Computed values

Task: estimate the PBE+D4 result for HgGa2S4 [Ama2] (-1.2% biaxial strain in the (001) plane).
Answer: calculated energy band gap 0.72 eV
In experiments on unstrained HgGa2S4 (I-4), the band gap is 2.84 eV (300 K, same data interpreted as direct gap, unpolarized, optical measurements).

Q: What does DFT-HSE06 give for Cs2Pb2Cl3Br3 [P-4m2]?
A: The calculated energy band gap is 2.74 eV.
In the lab, CsPbBr1.5Cl1.5 (alloy, Pnma) shows a band gap of 2.72 eV.

Q: What does PBE+D3(BJ) give for Al2SeS [P63mc, No. 186]?
A: The calculated energy band gap is 1.22 eV.

Task: estimate the PBE+D3(BJ) result for Mo2S3Se [P3m1].
Answer: calculated energy band gap 0.68 eV
In the lab, Mo2S3Se (alloy, P63/mmc) shows an optical gap of 1.79 eV (1 layer, photoluminescence).

Q: What does PBE0@PBE give for SnGeSiN4 [Cm] (+1% biaxial strain in the (001) plane, other dimensions held)?
A: The calculated energy band gap is 2.90 eV.

Q: What does PBE0@PBE give for Mg4Ga2O7 [P63/mmc, No. 194] (external pressure of 4 GPa)?
A: The calculated energy band gap is 5.04 eV.

Q: What does GW (G0W0 from PBE) give for sulphur [P3221, No. 154] (uniaxial strain ∥ [1-100]: -3%)?
A: The calculated energy band gap is 2.78 eV.
Experimentally, unstrained S (native sulfur, Fddd) has a band gap of 2.6 eV (approximate).

Q: What does DFT (LDA) give for TiVO4 [Pmn21, No. 31] (under +6.75% shear between [001] and [100])?
A: The calculated energy band gap is 0.00 eV.

Task: estimate the HSE06@PBE result for SnGeSe2 [Cm].
Answer: calculated energy band gap 0.98 eV

Q: What does DFT-PBE give for MnFe2Pd4Pt5 [Pmm2, No. 25] (uniaxial [010] strain of +2%, laterally clamped)?
A: The calculated energy band gap is 0.00 eV.

Task: estimate the DFT-PBE result for MgSn2ZnO4 [Pmmm, No. 47] (lattice parameters set to MgCu2ZnO4 values).
Answer: calculated energy band gap 0.00 eV

Task: estimate the GW (G0W0 from PBE) result for indium(III) phosphide.
Answer: calculated energy band gap 1.29 eV
In the lab, InP (F-43m) shows a band gap of 1.35 eV (cubic (-43m)).

Task: estimate the HSE06@PBE result for GeSn5N8 [Pm] (+4.5% shear strain between [001] and [010]).
Answer: calculated energy band gap 1.16 eV

Task: estimate the PBE0@PBE result for cubic zirconium oxide [Fm-3m, No. 225].
Answer: calculated energy band gap 6.04 eV
When it is measured, the band gap is 5.8 eV (cubic fluorite, indirect).

Q: What does HSE06@PBE give for InAl5P2As4 [Pmm2, No. 25] ((010) biaxial strain, ε∥ = +2.4%, ε⊥ = 0)?
A: The calculated energy band gap is 1.91 eV.

Q: What does DFT-r2SCAN give for MoVS4 [P-6m2, No. 187] ((0001)-plane biaxial strain: -2.4%)?
A: The calculated energy band gap is 0.00 eV.

Task: estimate the PW91 result for PdTe2 [P-3m1] (at 8 GPa).
Answer: calculated energy band gap 0.00 eV
In the lab, PdTe2 (C6, P-3m1) at ambient pressure shows a band gap of 0 eV (a metal, no gap).

Q: What does DFT (LDA) give for Al3NiN [Pm-3m] (on the lattice of Fe3NiN)?
A: The calculated energy band gap is 0.00 eV.

Task: estimate the PW91 result for Y3Sc2InN6 [P3m1] (+0.5% biaxial strain in the (0001) plane).
Answer: calculated energy band gap 0.51 eV

Task: estimate the DFT-PBEsol result for CuHg3S4 [Pmm2, No. 25] ((010)-plane biaxial strain: -2%).
Answer: calculated energy band gap 0.00 eV

Q: What does PBE0@PBE give for lead monoxide [Pmn21, No. 31] ((010)-plane biaxial strain: -0.8%) (remark: doubtful: the step to a band edge, which was taken from another method's bands, may not hold here)?
A: The calculated energy band gap is 3.24 eV.
As measured, unstrained PbO (tetragonal alpha-PbO, P4/nmm) has a band gap of 1.9 eV (optical measurement).

Task: estimate the HSE06@PBE result for strontium iodide [Pnma, No. 62] (uniaxial [100] strain of +1.5%, laterally clamped).
Answer: calculated energy band gap 4.68 eV

Q: What does DFT-HSE06 give for Re4S2SeTe5 [Pm, No. 6]?
A: The calculated energy band gap is 0.00 eV.

Q: What does DFT (LDA) give for Cd3ZnSeTe3 [R3m, No. 160]?
A: The calculated energy band gap is 0.16 eV.

Q: What does AM05 give for sodium tetrahydroborate [P42/nmc, No. 137]?
A: The calculated energy band gap is 6.17 eV.

Task: estimate the HSE06@PBE result for Rb2PbO3 [Cmcm, No. 63] (uniaxial strain ∥ [100]: +1.6%).
Answer: calculated energy band gap 2.75 eV

Task: estimate the DFT-PBE result for YGe2SbTe5 [P3m1] (+1.5% biaxial strain in the (0001) plane).
Answer: calculated energy band gap 0.45 eV

Q: What does DFT-r2SCAN give for glaserite-type K3NaSe2O8 [P-3m1, No. 164] (uniaxial strain ∥ [1-100]: +3%)?
A: The calculated energy band gap is 4.65 eV.

Q: What does DFT-PBEsol give for zinc(II) selenide?
A: The calculated energy band gap is 1.24 eV.
Experimentally, it has a band gap of 2.69 eV (bulk, UV-Vis absorption).

Task: estimate the DFT-PBEsol result for Ca3In [Fm-3m, No. 225] ((111) biaxial strain, ε∥ = +1.5%, ε⊥ = 0).
Answer: calculated energy band gap 0.00 eV

Task: estimate the DFT-PBEsol result for Pd6Ge2Si [P-62m, No. 189].
Answer: calculated energy band gap 0.00 eV

Task: estimate the GW (G0W0 from PBE) result for α-quartz BeF2 [P3121] (-0.75% biaxial strain in the (0001) plane).
Answer: calculated energy band gap 13.00 eV